First-principles data

compound & symmetry & system & method & remark & result & measured \\
\hline
BaTl2Cr2O8 & No. 166 & neutral O interstitial (O_i), supercell of 26 atoms & PBEsol & - & net spin magnetic moment per cell 2 μB; largest local magnetic moment (spin contribution) 1.312 μB & - \\
Gd2S3 (gadolinium sesquisulfide) & No. 62 & - & TM & - & net spin moment 2.80 Bohr magnetons per atom & - \\
vacancy-ordered double perovskite Cs2HfBr6 & Fm-3m & (111) surface, 6.2 Å film & PBEsol & - & ionisation energy 6.33 eV & - \\
AlIn4As2Sb3 & No. 8 & - & r2SCAN & - & volume per atom 31.2 A^3/atom & - \\
Rh3Co7 & No. 38 & - & PBEsol & without LO-TO splitting & highest phonon wavenumber at q = 0 (without LO–TO splitting) 280 1/cm & - \\
TaRh & No. 10 & (001) surface plane, film 11.3 angstroms in thickness & TM & - & electron work function 4.54 eV & - \\
Ba2ScAsO6 & No. 225 & F at the O position (FO), 1 of 24 replaced & SevenNet-0+D3(BJ) (machine-learned potential) & - & energy of substitution -0.54 eV & - \\
V3Al & No. 223 & Re at the Al position (Re_Al), 1 of 8 replaced & r2SCAN+D3(BJ)-ATM & - & energy of substitution -0.84 eV & - \\
Mg6Sn5Bi & No. 71 & (001) surface plane, film 7.2 angstroms in thickness & LDA & - & electron work function 4.25 eV & - \\
4H-tin disulfide & No. 186 & Zn at the Sn position (ZnSn), 1 of 8 replaced & LDA & doubtful: it includes the strain energy of another functional's geometry & energy of substitution 2.04 eV & - \\
Lu4C3 & No. 220 & - & DD-r2SCANH+SOC & - & theoretical Eg 1.18 eV & - \\
V2MoB6 & No. 191 & neutral vacancy on the vanadium sublattice (v_V), supercell of 54 atoms & r2SCAN & - & mean outward displacement of first-shell atoms from the defect site -0.040 angstrom; maximum host-atom displacement Δr_max 0.046 angstrom & - \\
SnMoTe4 & P-6m2 & neutral Te vacancy (next to 3 Mo), 24-atom cell, from the pure elements & r2SCAN & doubtful: it includes the strain energy of another functional's geometry & formation enthalpy 3.17 eV & - \\
hexagonal magnesium boron nitride & - & - & B3LYP & - & theoretical largest gap near EF 3.117 eV; theoretical energy separation between the highest filled and lowest empty states 3.117 eV & - \\
BeZnTe2 & No. 8 & (010) surface plane, film 8.2 angstroms in thickness & r2SCAN+SOC & doubtful: it includes the strain energy of another functional's geometry & surface energy per unit area 0.35 J/m^2 & - \\
TaTi3Mo2 & No. 123 & - & r2SCAN+SOC & - & density of electronic states g(E) within roughly 0.4 eV on either side of the Fermi level 1.379 states/eV per atom & - \\
Sc2Co7NiAl2 & No. 4 & pair in the middle configuration & PET-OMat-S (machine-learned potential) & - & energy of the pair relative to the two isolated defects 0.010 eV & - \\
MgZn4Te5 & No. 119 & Se at the Te position (SeTe) (site 1 of 3), 1 of 25 replaced & r2SCAN & - & theoretical largest gap near EF 1.903 eV; theoretical energy separation between the highest filled and lowest empty states 1.903 eV & - \\
La6P5S & No. 12 & (010) surface plane, film 18.9 angstroms in thickness & optB88-vdW & - & electron work function 2.89 eV & - \\
TiTa2VC3 & No. 160 & B at the C position (B_C) (next to 3 Ta and 3 V), 1 of 12 replaced & PET-OMat-S (machine-learned potential) & - & energy of substitution 0.41 eV & - \\
Rh2AgSn2 & - & (100) film, about 11 Å thick (on the ordered crystal's own axes), with Ir for the outermost Rh & HSE06 & - & electron work function 4.57 eV & - \\
Mg12Zn2In3Ga & No. 174 & - & SevenNet-0 (machine-learned potential) & - & bulk modulus 41 GPa & - \\
Zr2Cu2Si2AsP & No. 99 & neutral vacancy on the As sublattice (VAs), supercell of 32 atoms & r2SCAN+SOC & - & density of electronic states g(E) within roughly 0.4 eV on either side of the Fermi level 0.222 states/eV per atom & - \\
A15 trimolybdenum silicide & No. 223 & Ga at the Mo position (GaMo), 1 of 24 replaced & LDA & - & density of electronic states g(E) within roughly 0.4 eV on either side of the Fermi level 0.504 states/eV per atom & - \\
Pt2Si (diplatinum silicide) & No. 139 & - & r2SCAN+rVV10 & - & volume per atom 15.3 A^3/atom & volume = 15.49 Å³/atom (diffraction) \\
Pt7Ag4 & No. 12 & - & PBEsol & - & density of electronic states g(E) within roughly 0.4 eV on either side of the Fermi level 0.769 states/eV per atom; Voigt–Reuss–Hill shear modulus 65.42 GPa; VRH Young's modulus 178.1 GPa; Hill-averaged Poisson ratio 0.361; polycrystalline longitudinal sound velocity 4.139 km/s; shear sound speed (polycrystalline) 1.932 km/s & - \\
AuCu5Sn5Bi & No. 1 & neutral Au interstitial (Au_i), 24-atom cell, chemical potentials of the pure elements & MACE-MPA-0 (machine-learned potential) & - & formation enthalpy 0.37 eV & - \\
MgCdS2 & Pna21 & (010) surface, 4.1 Å film & PET-OMAD-S (machine-learned potential) & - & surface energy per unit area 0.43 J/m^2 & - \\
InSbTe2 & No. 160 & (11-20) surface plane, film 6.4 angstroms in thickness & PBEsol & - & mean nearest-neighbour (NN) spacing 2.890 angstrom; vertical distance between the film's topmost and bottommost nuclei 4.223 angstrom; shortest interatomic distance d_min 2.786 angstrom & - \\
La3IrPt2 & No. 12 & (100) surface plane, film 20.6 angstroms in thickness & r2SCAN & - & electron work function 3.14 eV & - \\
Ca2BiSb & No. 160 & (11-20) surface plane, film 4.9 angstroms in thickness & LDA & - & ionisation energy 4.10 eV & - \\
AgAu3Hg4S4 & No. 2 & - & MACE-MPA-0 (machine-learned potential) & doubtful: the cell and its end members may not have kept one structure & mixing energy relative to AuHgS and AgHgS in the C2/m structure -2.363 meV/atom & - \\